With LDA, we obtain for PuSi (space group Fm-3m) (remark: not the ground state) a mean atomic volume of 22.2 Å3/atom. When PuSi (Pnma) is measured, the volume is 21.85 Å³/atom (diffraction).
With r²SCAN+rVV10, we obtain for cubic Rn (space group Fm3̄m, cubic) (initial symmetry R3̄m) a mean atomic volume of 62.6 Å3/atom.
Calculations on rhombohedral NbMoS₄ (space group R3m, rhombohedral) (external pressure of 1.5 GPa) with rev-vdW-DF2 yield a mean atomic volume of 17.8 Å3/atom.
Calculations on orthorhombic RbLi₂BrCl₂ (space group Immm, orthorhombic) (-1.6% uniaxial strain parallel to [010]) with LDA yield a mean atomic volume of 22.3 Å3/atom.
With PET-OMAD-S (machine-learned potential), we obtain for tetragonal BaMgCu (space group P4/nmm, tetragonal) (-1% (001) biaxial strain) a mean atomic volume of 29.5 Å3/atom.
Calculations on MgCd3ZnS3Se2 (space group Cm) (Cm order with 42% unlike pairs) with GGA-PBEsol (remark: doubtful: it relaxed to a cell whose proportions differ from the given one's by over 8%) yield a mean atomic volume of 24.3 Å3/atom.
With HSE, we obtain for orthorhombic Sc₅SeS₄ (space group Immm, orthorhombic) (-0.5% uniaxial strain parallel to [100]) a mean atomic volume of 17.9 Å3/atom.
Calculations on tetragonal ZrNb₂N (space group P4/nmm, tetragonal) with HSE12s yield a mean atomic volume of 15.2 Å3/atom.
Calculations on rhombohedral OsTlBr₆ (space group R3̄m, rhombohedral) (-1.5% uniaxial strain parallel to [112̄0]) with r²SCAN yield a mean atomic volume of 32.1 Å3/atom.
Calculations on monoclinic Cs₂InSb (space group P2₁/m, monoclinic) (-1% uniaxial strain parallel to [010]) with AM05 yield a mean atomic volume of 48.0 Å3/atom.
With MACE-MPA-0 (machine-learned potential), we obtain for MnPd4Cu3Ni (space group Fmm2) a mean atomic volume of 13.7 Å3/atom.
With PET-OMAD-S+D3(BJ) (machine-learned potential), we obtain for triclinic C₆H₈O₄ (space group P1, triclinic) a mean atomic volume of 8.5 Å3/atom. In experiments on C6H8O4 (P1), the volume is 9.21 Å³/atom (293 K, diffraction).
Calculations on rhombohedral YZr₂Rh₄Zn (space group R3̄m, rhombohedral) with GGA-PBEsol yield a mean atomic volume of 16.7 Å3/atom.
Calculations on orthorhombic Ta₇W (space group Cmmm, orthorhombic) (-2% uniaxial strain parallel to [100]) with GGA-PBEsol yield a mean atomic volume of 17.3 Å3/atom.
Calculations on Mo2ZnO4 (space group Fd-3m) (-1.5% uniaxial strain along [110]) with r²SCAN yield a mean atomic volume of 11.1 Å3/atom.
With HSE, we obtain for Hg4AgAl3 (space group P4/mmm) a mean atomic volume of 20.3 Å3/atom.